Calculations on the neutral v(K) defect in rubidium potassium silver antimonide (RbK2Ag3Sb2) (space group R-3m) (32-site supercell, all Δμ = 0 relative to the elemental phases) with DFT-HSE06 (remark: doubtful: it includes the strain energy of another functional's geometry) yield an E_f of 2.3 eV. With DFT-HSE06, we obtain for scandium manganese arsenide (Sc6MnAs2) (space group P-62m) a calculated band gap of 0.0 eV. Calculations on the (100) face of Mg2LaPd2 intermetallic (space group I4/mmm) (8.2 Å thick) with DFT-r2SCAN yield a density of electronic states g(E) within roughly 0.2 eV on either side of the Fermi level of 0.449 states/eV per atom. Calculations on the (100) surface of TaNb2Ru5 (space group Pbam) (13.5 Å film) with DFT-HSE06 yield a work function φ of 4.1 eV. With DFT-r2SCAN, we obtain for O5 S1 Sr2 (space group C2) an atomic volume of 15 Å^3/atom. Calculations on the (001) face of Sc5Rh6Ga intermetallic (space group Immm) (13.3 Å thick) with DFT-r2SCAN yield a surface energy of 1.9 J/m2. With PET-OMat-S (machine-learned potential), we obtain for Fe4PtNi intermetallic (space group P2/m) an atomic volume of 12 Å^3/atom. Calculations on Ag1 Ca4 Cu3 F4 Te4 (space group I-42m) with DFT-PBEsol yield a conduction-band effective mass of 0.23 m0. With PBE0, we obtain for the Si(Ge) defect in Ag2 Ge1 Te3 (space group Cc) (1/6 substitution) (remark: doubtful) a calculated maximum bandgap in the neighbourhood of the Fermi energy of 1.139 eV and a calculated E_gap (HOMO-LUMO) of 1.139 eV. In experiments on undoped Ag2 Ge1 Te3 (phase not stated), the band gap is 0.25 eV (electrical). With DFT-PBEsol, we obtain for the S(Cl) defect (4-fold site) in ordered Rb0.5Li0.5Cl (space group Cmcm) (1/24 substitution) a cell spin magnetic moment of 1 μ_B and a largest on-site spin moment of 0.635 μ_B. With DFT-HSE06, we obtain for rock salt MgTe an onset energy of strong light absorption (abs. coeff. 10/μm) of 3.086 eV, a spectral reflectance at 589 nm of 25.48 %, a real refractive index (589 nm) of 3.038, an extinction coefficient at 589 nm of 0.000, a real refractive index (193 nm) of 1.841 and an extinction coefficient at 193 nm of 2.950. Calculations on the Sc(Zn) defect in kesterite-type Cu2ZnGeS4 (1/5 substitution) with DFT-PBEsol (remark: doubtful: the moment doesn't fit the electron count, so bands are partly filled on this k-mesh) yield a calculated maximum bandgap in the neighbourhood of the Fermi energy of 0.549 eV and a calculated E_gap (HOMO-LUMO) of 0.000 eV. When undoped Cu2ZnGeS4 (I-4) is measured, the band gap is 2.25 eV (single crystal, spectroscopic ellipsometry at room temperature). With DFT-HSE06, we obtain for Cs1 Li3 Nb2 S12 Ta2 (space group C2/m) an average distance from Ta to its 6 nearest neighbors of 2.434 Å and an average distance from Nb to its 6 nearest neighbors of 2.438 Å. Calculations on CaPt2Ga2 intermetallic (space group P4/nmm) with DFT (LDA) yield a density of electronic states g(E) within roughly 0.2 eV on either side of the Fermi level of 0.447 states/eV per atom. With SevenNet-l3i5 (machine-learned potential), we obtain for As1 Ba2 Ge2 Se7 Sr2 (space group P1) (pair in the middle configuration) a pair interaction energy (negative = attractive) of -0.184 eV. With rev-vdW-DF2, we obtain for VW4CN4 (space group P3m1) a density of electronic states g(E) within roughly 0.4 eV on either side of the Fermi level of 0.414 states/eV per atom.